Computed values

r2SCAN run on double perovskite Sr2AlTaO6 (space group Fm-3m), Rh substituting for Ta, 1 in 4 (remark: doubtful: the run may have ended in a false, metastable or unconverged electronic or spin state) finished: calculated largest spacing between adjacent energy levels near the Fermi level = 2.307 eV, calculated energy of the lowest unoccupied state relative to the highest occupied state = 0.000 eV
DD-r2SCANH run on monoclinic Na2TlInS4 (space group #10), Hg atom occupying a Tl lattice site (HgTl), 1 in 4 (remark: doubtful) finished: calculated largest spacing between adjacent energy levels near the Fermi level = 0.744 eV
PBEsol run on 15R-SiC (space group R3m), Au substituting for Si (site 2 of 5), 1 in 20 (remark: doubtful: the moment doesn't fit the electron count, so bands are partly filled on this k-mesh) finished: calculated largest spacing between adjacent energy levels near the Fermi level = 0.421 eV, calculated energy of the lowest unoccupied state relative to the highest occupied state = 0.000 eV; vs measured: undoped SiC (15R, R3m): band gap 3.0 eV (indirect)
rVV10 run on SnSb2Te4 (space group R-3m), Hf substituting for Sb, 1 in 8 finished: calculated largest spacing between adjacent energy levels near the Fermi level = 0.509 eV, calculated energy of the lowest unoccupied state relative to the highest occupied state = 0.000 eV
r2SCAN run on SrCrF4 (space group I4/mcm), O substituting for F, 1 in 16 finished: calculated largest spacing between adjacent energy levels near the Fermi level = 1.522 eV, calculated energy of the lowest unoccupied state relative to the highest occupied state = 1.522 eV
r2SCAN+rVV10 run on trigonal GeSb4STe6 (space group #164) finished: calculated largest spacing between adjacent energy levels near the Fermi level = 0.232 eV, calculated energy of the lowest unoccupied state relative to the highest occupied state = 0.232 eV
r2SCAN+D3(BJ) run on rhombohedral ordered In0.2Ga0.6Al0.2N (space group #160) finished: calculated largest spacing between adjacent energy levels near the Fermi level = 1.263 eV, calculated energy of the lowest unoccupied state relative to the highest occupied state = 1.263 eV
vdW-DF-C09 run on tetragonal CsKPdH2 (space group #107) finished: calculated largest spacing between adjacent energy levels near the Fermi level = 1.198 eV, calculated energy of the lowest unoccupied state relative to the highest occupied state = 1.198 eV
M05 run on monoclinic ordered Ga0.5Al0.5As (space group #6) finished: calculated largest spacing between adjacent energy levels near the Fermi level = 2.880 eV, calculated energy of the lowest unoccupied state relative to the highest occupied state = 2.880 eV
DD-r2SCANH run on SrCuSF (space group P4/nmm), Br substituting for F, 1 in 8 finished: calculated largest spacing between adjacent energy levels near the Fermi level = 3.497 eV, calculated energy of the lowest unoccupied state relative to the highest occupied state = 3.497 eV; vs measured: undoped SrCuSF (P4/nmm): band gap 3.1 eV
HSE06 run on Cd6ZnS4Se3 (space group R3m), Sb substituting for S (site 3 of 4), 1 in 12 (remark: doubtful: a hybrid seldom loses a moment, so this one has probably kept a false state from its start) finished: calculated largest spacing between adjacent energy levels near the Fermi level = 1.044 eV, calculated energy of the lowest unoccupied state relative to the highest occupied state = 0.000 eV, total magnetization of the cell = 0.000 μ_B, maximum site-projected spin moment = 0.000 μ_B
BEEF-vdW run on trigonal Al3PAsSb (space group #156) finished: calculated largest spacing between adjacent energy levels near the Fermi level = 0.599 eV, calculated energy of the lowest unoccupied state relative to the highest occupied state = 0.599 eV
evGW0@PBEsol run on orthorhombic MgCd2SSe2 (space group #36) finished: calculated largest spacing between adjacent energy levels near the Fermi level = 2.310 eV, calculated energy of the lowest unoccupied state relative to the highest occupied state = 2.310 eV
PBEsol run on orthorhombic Ca3C3Cl2 (space group #63), Sc atom occupying a Ca lattice site (ScCa) (8-fold site), 1 in 12 finished: calculated largest spacing between adjacent energy levels near the Fermi level = 0.525 eV, calculated energy of the lowest unoccupied state relative to the highest occupied state = 0.036 eV
LDA run on orthorhombic MgPb2SSe2 (space group #44), In atom occupying a Pb lattice site (InPb) (site 2 of 2), 10% In finished: calculated largest spacing between adjacent energy levels near the Fermi level = 0.234 eV, calculated energy of the lowest unoccupied state relative to the highest occupied state = 0.000 eV
MS0 run on trigonal MoSSe (space group #156), I atom occupying a Se lattice site (ISe) (site 3 of 3), 1 in 12 finished: calculated largest spacing between adjacent energy levels near the Fermi level = 0.498 eV, calculated energy of the lowest unoccupied state relative to the highest occupied state = 0.000 eV; vs measured: MoSSe (Janus 1H monolayer, P3m1): optical gap 1.75 eV (monolayer, 77 K, photoluminescence)
HISS run on TeSe2, Cl atom occupying a Se lattice site (ClSe) in a sheet, 1 in 24 (remark: doubtful) finished: calculated largest spacing between adjacent energy levels near the Fermi level = 1.234 eV
HSE06 run on orthorhombic GaAl5N6 (space group #38), neutral vacant Al site (VAl) (site 4 of 5), 48-atom cell (remark: doubtful: the cell isn't fully relaxed) finished: calculated largest spacing between adjacent energy levels near the Fermi level = 3.659 eV, calculated energy of the lowest unoccupied state relative to the highest occupied state = 0.000 eV
PBE0@PBE run on rhombohedral Ca2NBr (space group #166) finished: calculated largest spacing between adjacent energy levels near the Fermi level = 4.458 eV, calculated energy of the lowest unoccupied state relative to the highest occupied state = 4.458 eV
LAK run on Sn2S3Se (space group P3m1), neutral Se vacancy, 24-atom cell finished: calculated largest spacing between adjacent energy levels near the Fermi level = 0.586 eV, calculated energy of the lowest unoccupied state relative to the highest occupied state = 0.586 eV
PBEsol run on BaOsF6 (space group R-3m), K substituting for Ba, 1 in 4 finished: calculated largest spacing between adjacent energy levels near the Fermi level = 0.664 eV, calculated energy of the lowest unoccupied state relative to the highest occupied state = 0.000 eV
HSE06 run on LN-type ZnTiO3, W atom occupying a Zn lattice site (WZn), 1 in 8 finished: calculated largest spacing between adjacent energy levels near the Fermi level = 2.769 eV, calculated energy of the lowest unoccupied state relative to the highest occupied state = 1.217 eV, total magnetization of the cell = 2 μ_B, maximum site-projected spin moment = 1.608 μ_B; vs measured: undoped ZnTiO3 (R-3): band gap 3.06 eV
GW (G0W0@r2SCAN) run on MgCd2Hg2Te5 (space group Cm) finished: calculated largest spacing between adjacent energy levels near the Fermi level = 1.000 eV, calculated energy of the lowest unoccupied state relative to the highest occupied state = 1.000 eV
SCAN0 run on monoclinic ZrMoO5 (space group #15), N atom occupying an O lattice site (NO) (site 2 of 3), 10% N (remark: doubtful) finished: calculated largest spacing between adjacent energy levels near the Fermi level = 3.205 eV